Simulation summary

Boltzmann equation in PET-MAD, on a structure that the potential relaxed and DFT didn't predicts that ZnSnSb2 in R32 (temperature: 300) has a share of the lattice thermal conductivity that is tunnelling between modes at 300 K by the Boltzmann equation in a learned potential of 6.15 %, a share of the heat-carrying phonons' scattering that is by four-phonon collisions at 300 K by the Boltzmann equation in a learned potential of 20.2 %, a free path beyond which half of the heat is carried at 300 K by the Boltzmann equation in a learned potential of 32.4 nm, a lattice thermal conductivity along a at 300 K by the Boltzmann equation in a learned potential of 1.62 W/(m K), a lattice thermal conductivity along b at 300 K by the Boltzmann equation in a learned potential of 1.62 W/(m K) and a lattice thermal conductivity along c at 300 K by the Boltzmann equation in a learned potential of 1.99 W/(m K). When ZnSnSb2 (I-42d) is measured, the thermal conductivity is 4.1 W/(m K) (polycrystal, 85% dense, 295 K, less the electrons' part, laser flash).
DFT-HSE06 predicts that monoclinic Te2Se in P21/c has a computed least direct gap of 1.36 eV.
r2SCAN+U predicts that orthorhombic tantalum vanadium oxide (Ta2V4O9) in Pbcn has a magnetic moment of 0.00 μB per atom.
DFT-r2SCAN predicts that tetragonal ScB2C2 in P4/mbm (spin-orbit: if heavy) has a logarithmic mean energy of the phonons that couple of 34.3 meV, a London penetration depth without defects in r2SCAN, with any correction for spin-orbit coupling of 49 nm, a coherence length without defects in r2SCAN, with any correction for spin-orbit coupling of 543 nm, a spread of the superconducting gap over the Fermi surface in r2SCAN, with any correction for spin-orbit coupling of 47 % and a product of λ and the phonons' mean square energy in r2SCAN, with any correction for spin-orbit coupling of 1013 meV².
DFT-r2SCAN predicts that Ta7O16(BO3) in Pm (temperature: 300) has a lattice thermal conductivity in its best direction at 300 K by the Boltzmann equation in r2SCAN of 7.47 W/(m K), a mean lattice thermal conductivity with one isotope of each element at 300 K by the Boltzmann equation in r2SCAN of 3.53 W/(m K), a share of the heat-carrying phonons' scattering that is by four-phonon collisions at 300 K by the Boltzmann equation in r2SCAN of 13.2 %, a free path beyond which half of the heat is carried at 300 K by the Boltzmann equation in r2SCAN of 10.3 nm, a lattice thermal conductivity along a at 300 K by the Boltzmann equation in r2SCAN of 1.75 W/(m K) and a lattice thermal conductivity along b at 300 K by the Boltzmann equation in r2SCAN of 7.47 W/(m K).
r2SCAN+rVV10 gives tetragonal KIn4(PF6)4Br in I4 a volume of 15.6 Å³ per atom.
optB86b-vdW gives HfGeSi in Cmcm a magnetic moment of 0.00 μB per atom.
Boltzmann equation in r2SCAN+U predicts that cubic nickel platinum oxide (Ni6PtO8) in Fm-3m (temperature: 300) has a mean width of the phonons, as a share of their frequency, at 300 K by the Boltzmann equation in r2SCAN+U of 1.93 % and a share of the lattice thermal conductivity that is tunnelling between modes at 300 K by the Boltzmann equation in r2SCAN+U of 2.42 %.